Benchmark for Ca3FeRhO6 (R-3c)

Curie-Weiss temperature
- calculated, r2SCAN+U: -6.7 K
- lab: -20 K (for Fe, by magnetic susceptibility, on a polycrystal)

Lattice constant c
- calculated, HSE06: 10.74 Å
- calculated, PBE+U: 10.89 Å
- lab: 10.775 Å (K4CdCl6 type)
- lab: 10.786 Å (298 K, powder X-ray diffraction)

Volume
- calculated, r2SCAN: 11.81 Å³/atom
- calculated, r2SCAN+U: 11.83 Å³/atom
- calculated, PBE+U: 12.15 Å³/atom
- calculated, HSE06: 11.81 Å³/atom
- lab: 11.94 Å³/atom (diffraction)

Lattice constant a
- calculated, PBE+U: 9.222 Å
- calculated, HSE06: 9.153 Å
- lab: 9.188 Å (K4CdCl6 type)
- lab: 9.196 Å (powder X-ray diffraction)